SnBr2 (space group P-3m1); PET-MAD-S 1.6 (machine-learned potential) (remark: doubtful: it includes the strain energy of another functional's geometry); heat of formation -0.91 eV atom⁻¹; vs experiment: SnBr2 (Pnma): formation enthalpy = -266.3 kJ/mol (298 K)
tetragonal Ag<sub>10</sub>TiHf (space group I4/mmm), -1% uniaxial strain along [001]; r²SCAN; average DOS within approximately ±0.4 eV of the Fermi level 0.550 states/eV per atom; energy relative to the unstrained structure 0.215 meV/atom; σ<sub>uniaxial</sub> (tensile > 0) -0.542 GPa
monoclinic Sc<sub>4</sub>AsSb<sub>2</sub>Bi (space group P2/m), at 0.5 GPa; PBEsol; V/N 23.6 Å3/atom
Sr3PtAl2InGe2 (space group Amm2); LDA; average DOS within approximately ±0.2 eV of the Fermi level 0.408 states/eV per atom
rhombohedral Rh<sub>3</sub>Li<sub>2</sub>NaS<sub>6</sub> (space group R-3), +1.6% uniaxial strain along [0001], other dimensions held; HSE06; theoretical minimum direct band gap 2.162 eV; hole effective mass (harmonic mean over directions) 1.514 m_e; energy relative to the unstrained structure 1.234 meV/atom; σ<sub>uniaxial</sub> (tensile > 0) 1.492 GPa
rhombohedral SrB<sub>2</sub>S<sub>4</sub> (space group R-3), +2% biaxial strain in the (0001) plane; PBEsol; hole effective mass (harmonic mean over directions) 1.545 m_e; energy relative to the unstrained structure 4.662 meV/atom; average in-plane normal stress (+ tensile, − compressive) 1.885 GPa
ZnGaF5 (space group Immm), -1.5% uniaxial strain along [100]; PBEsol (remark: doubtful: two programs disagree under PBEsol); energy relative to the unstrained structure 2.514 meV/atom
In5N2P2Sb (space group R3m), at 3 GPa; BEEF-vdW; V/N 23.0 Å3/atom
trigonal TiZr<sub>2</sub>S<sub>4</sub>Se<sub>2</sub> (space group P3m1), +3% uniaxial strain along [11-20]; HSE06+D3; theoretical band-gap energy 0.69 eV
L12 Co<sub>3</sub>V, +0.8% biaxial strain in the (001) plane; MS2; average DOS within approximately ±0.2 eV of the Fermi level 0.529 states/eV per atom; average electron speed at the Fermi level 3.192 10⁵ m/s
orthorhombic Cu<sub>5</sub>Co<sub>6</sub>Nb (space group Cmmm), on the lattice of NbCo6Al5; HSE06; theoretical band-gap energy 0.00 eV
rhombohedral Li<sub>4</sub>BaSb<sub>2</sub> (space group R-3m), +4.5% shear strain between [0001] and [11-20]; PBEsol+D3(BJ); energy relative to the unstrained structure 2.630 meV/atom; shear component of the stress tensor 0.896 GPa
orthorhombic InS (indium(II) sulfide) (space group Pnnm), -1.5% uniaxial strain along [100]; r²SCAN; theoretical band-gap energy 1.70 eV; vs experiment: unstrained InS (Pnnm): band gap = 1.9 eV (single crystal, 300 K, optical measurements)
Zr3GeP (space group Cmcm); optB86b-vdW; average DOS within approximately ±0.2 eV of the Fermi level 0.650 states/eV per atom
delta-tungsten mononitride (space group P-6m2), +4.5% uniaxial strain along [0001], other dimensions held; optB88-vdW; average DOS within approximately ±0.2 eV of the Fermi level 0.578 states/eV per atom; average electron speed at the Fermi level 6.597 10⁵ m/s; energy relative to the unstrained structure 39.30 meV/atom; σ<sub>uniaxial</sub> (tensile > 0) 26.95 GPa
cubic Pt<sub>6</sub>V<sub>2</sub>B (space group Fm-3m); GAM; net magnetization 0.56 μ_B/atom
tetragonal TiSnPb<sub>2</sub>O<sub>6</sub> (space group P4mm); PBEsol; lowest optical-branch frequency at the BZ center (negative for an imaginary mode) 28.04 cm-1
tetragonal AlZnFe<sub>2</sub> (space group I4/mmm), spins alternating (110) planes; BEEF-vdW; V/N 12.8 Å3/atom
orthorhombic Ga<sub>4</sub>PAsSb<sub>2</sub> (space group Amm2), at 1.5 GPa; PBEsol; strong-absorption onset (α = 10 μm⁻¹) 1.527 eV; reflectance R at λ = 589 nm 41.26 %; n(589 nm) 4.267; extinction coefficient at 589 nm 1.148; n(193 nm) 0.932; extinction coefficient at 193 nm 2.526
trigonal SiSn (space group P-3m1); GFN1-xTB (tight binding); lowest optical-branch frequency at the BZ center (negative for an imaginary mode) 26.67 cm-1
orthorhombic PdTa<sub>4</sub> (space group Fmmm); EAM (force field) (remark: doubtful: it relaxed to a cell whose proportions differ from the given one's by over 8%); bulk modulus K 179 GPa
sudburyite (palladium monoantimonide); r²SCAN; cell length a 4.109 Å; c lattice constant 5.646 Å; ρ 9.182 g/cm³; ⟨d<sub>NN</sub>⟩ 2.760 Å; vs experiment: a = 4.078, c = 5.592 Å (B8_1 (NiAs type)), density = 9.41 g/cm³ (sudburyite, X-ray density)
monoclinic CdSr<sub>2</sub>O<sub>2</sub>I<sub>2</sub> (space group C2/m); HSE06; theoretical minimum direct band gap 4.378 eV
tetragonal IrNb<sub>4</sub>Ti<sub>5</sub> (space group P4/mmm), on the lattice of Ti5Mo4Ir; LDA; average DOS within approximately ±0.2 eV of the Fermi level 1.324 states/eV per atom
LuIrFeB2 (space group I-4m2); r²SCAN; average DOS within approximately ±0.2 eV of the Fermi level 0.438 states/eV per atom
trigonal SnPdHf<sub>6</sub> (space group P3); r²SCAN; average DOS within approximately ±0.4 eV of the Fermi level 0.838 states/eV per atom
Pd3TeSe5 (space group R3); HSE06+D3(BJ) (remark: doubtful: it includes the strain energy of another functional's geometry); heat of formation -0.34 eV atom⁻¹
hexagonal Ni<sub>3</sub>Nb (space group P6<sub>3</sub>/mmc); r²SCAN; average DOS within approximately ±0.2 eV of the Fermi level 0.528 states/eV per atom; energy per atom referenced to the I4/mmm structure 9.70 meV/atom
trigonal NiRbO<sub>6</sub>I (space group P312); PBEsol; VRH shear modulus G 28.56 GPa; E<sub>Hill</sub> 73.54 GPa; C11 163.3 GPa; C12 65.73 GPa; C13 20.90 GPa
tetragonal InScY<sub>2</sub>N<sub>4</sub> (space group I-4m2); HSE06; strong-absorption onset (α = 10 μm⁻¹) 2.719 eV; reflectance R at λ = 589 nm 25.67 %; n(589 nm) 3.054; extinction coefficient at 589 nm 0.036; n(193 nm) 2.302; extinction coefficient at 193 nm 1.558
Ba2CaAu (space group Pmmn), -2.4% biaxial strain in the (100) plane; r²SCAN; cell length a 4.347 Å; b-axis lattice constant 11.05 Å; c lattice constant 7.267 Å; ρ 4.868 g/cm³; ⟨d<sub>NN</sub>⟩ 3.174 Å; shortest Ca–X distance (X in the first shell) 2.952 Å
rhombohedral Ga<sub>2</sub>SeS (space group R3m), +1% biaxial strain in the (0001) plane; HSE06@PBE; theoretical band-gap energy 1.82 eV